Computed values

At the MACE-MPA-0 (machine-learned potential) level, Ti5C2N3 (R-3m) shows a GH of 189.8 GPa, an aggregate Young's modulus Y (VRH) of 461.5 GPa, an elastic constant C11 of 507.2 GPa, an elastic constant C12 of 130.4 GPa, an elastic constant C13 of 163.7 GPa and an elastic constant C33 of 505.0 GPa. Experiment gives Ti5C2N3 (alloy, Fm-3m) a Young's modulus of 459 GPa (298 K, sound velocity). Experiment gives TiC0.40N0.60 (rocksalt (B1), Fm-3m) a shear modulus of 200 GPa (ceramic, 300 K, surface Brillouin scattering).
At the MACE-MPA-0 (machine-learned potential) level, NiAl₅ (#123) shows a K0 of 100 GPa.
At the rigid-ion Morse (force field) level, Zn₄SnSiO₈ (#10) shows an average volume per atom of 10.1 Å3/atom.
According to SevenNet-0 (machine-learned potential), AgAl (#187) (+1.6% strain applied along the [0001] axis) has a strain energy Es of 1.043 meV per atom and a σ_uniaxial (tensile > 0) of 1.209 GPa.
At the PBE level, PdPt2 (P-3m1) (on the lattice of PdNi2) shows an average distance from each atom to its closest neighbor of 2.569 Å and an average nearest-neighbor distance at the 12-coordinate Pt site of 2.617 Å.
According to PET-OMat-S+D3(BJ) (machine-learned potential), In₂Al₃As₅ (#160) (under biaxial strain of -1.5% in the (0001) plane) has a strain energy Es of 4.824 meV per atom and an average in-plane normal stress (+ tensile, − compressive) of -2.093 GPa.
According to PBE, cubic CsPbBr3 (Pm-3m) has an average volume per atom of 43.3 Å3/atom. In experiments on CsPbBr3 (Pm-3m), the volume is 40.45 Å³/atom (diffraction).
According to PBE, MgCdSTe (#156) has a lowest optical phonon frequency at Γ (imaginary shown as negative) of 40.43 cm-1.
At the WC level, Co₂GeSi (#123) shows a magnetic moment of 0.23 μ_B/atom.
According to TPSS, HfSi (#65) has an average volume per atom of 17.2 Å3/atom. Experimentally, HfSi (Pnma) has a volume of 16.97 Å³/atom (diffraction).
According to PBE+U, K₄FeNi₃F₁₂ (#65) has a magnetic moment of 0.10 μ_B/atom.
According to PBE, AgInCuSn (Pm) (at 0.5 GPa) has an average volume per atom of 20.9 Å3/atom.
According to PBEsol, Ag₅AsBr₂ (#166) (1 GPa) has a relative change in volume ΔV/V0 of -2.037 %.
According to PBE, CuCo₄AlSe₈ (#216) ([111] axis strained by -1.5%, remaining dimensions unchanged) (remark: doubtful: the gap is so narrow that the bands may be inverted) has a directional harmonic mean hole mass ⟨1/mh*⟩⁻¹ of 0.698 m0.
According to PBEsol, a sheet of In4Te2SeS has a formation energy per atom of -0.35 eV/atom.
According to PBEsol, Fe₂In (#65) (remark: not the ground state) has an average volume per atom of 14.0 Å3/atom.
According to CHGNet 0.3.0 (machine-learned potential), Ta₃VO₈ (#10) (under biaxial strain of -1% in the (001) plane) has a strain energy Es of 0.796 meV per atom and an average in-plane normal stress (+ tensile, − compressive) of -1.045 GPa.
At the Stillinger-Weber (force field) level, wurtzite ZnSe (P63mc) (+1.5% biaxial strain in the (0001) plane) shows an average volume per atom of 23.2 Å3/atom. Measurements on unstrained ZnSe (P63mc) find a volume of 22.39 Å³/atom (diffraction).
At the PBEsol level, TaTi₃Si₄ (#47) ([001] axis strained by -3%, remaining dimensions unchanged) (remark: doubtful) shows a strain energy Es of 12.18 meV per atom.
According to r²SCAN0, CuScS2 (I-42d) has a theoretical band gap of 3.10 eV. When CuScS2 (P3m1) is measured, the band gap is 1.8 eV (optical absorption).
According to PET-MAD-S 1.6+D3(BJ) (machine-learned potential), YInN2 (P4/nmm) (-1.6% uniaxial strain along [110]) has a strain energy Es of 2.718 meV per atom and a σ_uniaxial (tensile > 0) of -4.163 GPa.
At the PBE level, ZnLaYO₄ (#107) shows an average volume per atom of 13.4 Å3/atom.
According to LDA, TiPtNi2Si4 (Pm) (at 10 GPa) has a lattice parameter along the a axis of 5.578 Å, a b-axis length of 2.876 Å, a c lattice constant of 6.245 Å, a D_calc of 7.834 g/cm3 and an average distance from each atom to its closest neighbor of 2.334 Å.
According to PBE, TlInS₂-II has a theoretical direct band gap of 1.116 eV. Experimentally, TlInS2 (monoclinic layered, C2/c) has a smallest direct gap of 2.28 eV (300 K, optical measurements).
According to PW91, C15 ZrW₂ (under biaxial strain of -1.2% in the (001) plane) has an average volume per atom of 18.5 Å3/atom. Experiment gives unstrained ZrW2 (Fd-3m) a volume of 18.51 Å³/atom (diffraction).
According to PBEsol, Sr₂ScMnO₅F (#47) (at the lattice parameters of Sr₂GaMnO₅F) has a highest spin moment of any atom of 2.262 μ_B.
According to rev-vdW-DF2, Ge₂InSbTe₅ (#156) (-3% strain applied along the [1-100] axis) has an average volume per atom of 30.8 Å3/atom.
According to PET-OMat-S (machine-learned potential), CaZn₉Co₂ (#191) (remark: doubtful: it relaxed to a cell whose proportions differ from the given one's by over 8%; without LO-TO splitting) has a highest optical phonon frequency at Γ of 288 cm-1.
At the GFN1-xTB (tight binding) level, WMo₃S₈ (#187) (-1.5% strain applied along the [11-20] axis) shows a directional harmonic mean hole mass ⟨1/mh*⟩⁻¹ of 1.022 m0.
According to SevenNet-0 (machine-learned potential), TaNbTiN₃ (#38) has a formation energy per atom of -1.19 eV/atom.
At the PBEsol level, BaLiTeF (#129) (under biaxial strain of -0.8% in the (110) plane) shows an ε⊥ (normal to the (110) plane) of 0.666 %.
At the PET-OMAD-S (machine-learned potential) level, ZnPbPAs (#156) shows a formation energy per atom of 0.07 eV/atom.